Simulation summary

Au1 Be5 Cu9 S20 Si5 (space group I-4) | r2SCAN | net moment 0.00 μB per atom
InGa2N3 (indium gallium nitride) (space group Cmc2_1), temperature: 300 | r2SCAN | lattice thermal conductivity along c at 300 K by the Boltzmann equation in r2SCAN 68.99 W/(m K)
KTlNd2Te4 (space group P2/m), temperature: 300 | Boltzmann equation in PET-OMat, on a structure that the potential relaxed and DFT didn't | share of the lattice thermal conductivity that is tunnelling between modes at 300 K by the Boltzmann equation in a learned potential 15.52 % | share of the heat-carrying phonons' scattering that is by four-phonon collisions at 300 K by the Boltzmann equation in a learned potential 17.7 % | free path beyond which half of the heat is carried at 300 K by the Boltzmann equation in a learned potential 5.7 nm | lattice thermal conductivity along a at 300 K by the Boltzmann equation in a learned potential 0.90 W/(m K) | lattice thermal conductivity along b at 300 K by the Boltzmann equation in a learned potential 0.88 W/(m K) | lattice thermal conductivity along c at 300 K by the Boltzmann equation in a learned potential 0.60 W/(m K)
WGe2 (space group I4/mmm) | r2SCAN, from the Fermi surface | mean plasma frequency 2.91 eV
SrIr2O4 (strontium iridium oxide) (space group P2_1/m), temperature: 300 | HSE06 | lattice thermal conductivity along c at 300 K by the Boltzmann equation in HSE06 9.08 W/(m K)
LaY2Zr6N9 (lanthanum yttrium zirconium nitride) (space group I4/mmm) | r2SCAN | volume 13.3 Å³ per atom
intermetallic ScNiZnAl (space group F-43m), spin-orbit: if heavy | phonons alone in r2SCAN, at 300 K | phonon-limited resistivity at 300 K in r2SCAN, with any correction for spin-orbit coupling 24.36 μΩ cm | mean free path of electrons at 300 K in r2SCAN, with any correction for spin-orbit coupling 6.4 nm
NbS (niobium sulfide) (space group P-6m2), (10-10) slab | r2SCAN | surface energy 1.23 J/m²
Cs1 P2 Sc1 Se6 (space group Cm) | r2SCAN+rVV10 | volume 33.1 Å³ per atom
Cl2 O3 Si2 (space group I2_13) | r2SCAN | volume 22.2 Å³ per atom [lab value: Cl2 O3 Si2 (R-3): volume = 20.34 Å³/atom (291 K, diffraction)]
Ga6 Li1 O18 Sr6 Ta1 (space group R-3), carriers: electrons | HSE06 | least vertical distance from the electrons' band to the next, near its edge, in HSE06 0.87 eV | least vertical distance from the electrons' band to the next, near its edge, in HSE06, up to 5 eV 0.87 eV
C1 F2 Sc2 (space group P-3m1) | r2SCAN | bulk modulus 70 GPa
NiSn(BO3)2 (space group R-3), (11-26) surface | r2SCAN+U | surface energy 1.29 J/m²
As4 Ga6 Ge1 Se4 Te1 (space group P1) | r2SCAN | volume 24.6 Å³ per atom
Zn2Ru5Te12 (space group Pmn21) | r2SCAN+rVV10 | net moment 0.00 μB per atom
K3MoO4 (potassium molybdenum oxide) (space group P2_1/c), temperature: 300, mass of: K, mass: 85.5 | Boltzmann equation in r2SCAN+U, with K's mass set to 85.5 | mean width of the phonons, as a share of their frequency, at 300 K by the Boltzmann equation in r2SCAN+U, with one element's mass changed 7.85 % | share of the lattice thermal conductivity that is tunnelling between modes at 300 K by the Boltzmann equation in r2SCAN+U, with one element's mass changed 48.69 % | share of the heat-carrying phonons' scattering that is by four-phonon collisions at 300 K by the Boltzmann equation in r2SCAN+U, with one element's mass changed 25.4 % | free path beyond which half of the heat is carried at 300 K by the Boltzmann equation in r2SCAN+U, with one element's mass changed 4.2 nm
intermetallic MnNiAl2 (space group P4/mmm) | r2SCAN | energy of formation -0.49 eV per atom
BaLa2MnN5 (barium lanthanum manganese nitride) (space group I4/mcm) | r2SCAN | volume 15.4 Å³ per atom
intermetallic Ga5Bi2 (space group R-3m) | r2SCAN+D4 | highest plasma frequency of any direction 9.01 eV | resistivity times mean free path 9.4 10⁻¹⁶ Ω m² | resistivity times mean free path, along the best axis 7.2 10⁻¹⁶ Ω m² | resistivity times mean free path, along the worst axis 24.0 10⁻¹⁶ Ω m²
Cd3Sb2O8 (space group I41/a), (101) surface | r2SCAN | surface energy 1.02 J/m²
Ge1 N4 Si2 (space group P2_1/m) | HSE06 | calculated least direct gap 5.40 eV
MoS2 (molybdenum sulfide) (space group P6_3/mmc), carriers: holes | a model fitted to full electron-phonon transport (PBEsol, on bands fitted to HSE06's) | best power factor with holes, as a mean over directions, by a model fitted to full matrix elements 25 μW/(cm K²)
Cu3WO6 (copper tungsten oxide) (space group Pa-3) | HSE06 | volume 11.8 Å³ per atom [lab value: volume = 11.75 Å³/atom (diffraction)]
LaTaO4 (lanthanum tantalum oxide) (space group P2_1/c) | r2SCAN | shear modulus 54 GPa | Young's modulus 143 GPa